* NaBa2Cu3S5 (C2/m): MS2 unit-cell edge length a 16.437 Å, b lattice parameter 5.499 Å, lattice parameter c 10.357 Å, ∠(a, c) 98.33 deg
* Sr2SnSe5 (#18): r²SCAN unit-cell edge length a 12.169 Å, b lattice parameter 16.726 Å, lattice parameter c 8.695 Å; vs observed: a = 12.028, b = 16.541, c = 8.611 Å (293 K, diffraction, on the paper's own axes)
* HgCdSBr (Cmmm): rev-vdW-DF2 unit-cell edge length a 9.523 Å, b lattice parameter 16.726 Å, lattice parameter c 5.503 Å
* KAsSe2 (#9): HSEsol unit-cell edge length a 7.737 Å, b lattice parameter 10.727 Å, lattice parameter c 12.539 Å, ∠(a, c) 107.18 deg
* kamiokite (Fe2Mo3O8): r²SCAN+D4 unit-cell edge length a 5.765 Å, lattice parameter c 9.871 Å; vs observed: a = 5.781, c = 10.06 Å (kamiokite)
* AuI (P42/ncm): rev-vdW-DF2 unit-cell edge length a 4.285 Å, lattice parameter c 14.039 Å; vs observed: a = 4.35 Å (AuI type, tetragonal)
* rock-salt KCl (Fm-3m): PBE+D3 unit-cell edge length a 6.264 Å; vs observed: a = 6.28 Å (298 K, x-ray diffraction)
* TbInO3 (P63cm): vdW-DF2 unit-cell edge length a 6.478 Å, lattice parameter c 12.600 Å; vs observed: a = 6.309, c = 12.307 Å (273 K, diffraction)
* Ti2Ag (#139): MS2 unit-cell edge length a 2.949 Å, lattice parameter c 11.664 Å; vs observed: a = 2.95 Å (MoSi2 type (C11b))
* tetragonal TlInSe2 (I4/mcm): r²SCAN0 unit-cell edge length a 8.163 Å, lattice parameter c 6.876 Å; vs observed: a = 8.075, c = 6.847 Å (diffraction)
* Pb3(B3O7)(NO3) (#62): vdW-DF2 unit-cell edge length a 10.706 Å, b lattice parameter 8.243 Å, lattice parameter c 11.405 Å; vs observed: a = 10.348, b = 7.891, c = 11.212 Å (293 K, diffraction, on the paper's own axes)
* BaZnP2O7 (#2): B3LYP unit-cell edge length a 5.422 Å, b lattice parameter 7.634 Å, lattice parameter c 7.665 Å, unit-cell parameter α 102.89 deg, ∠(a, c) 94.35 deg, unit-cell parameter γ 93.89 deg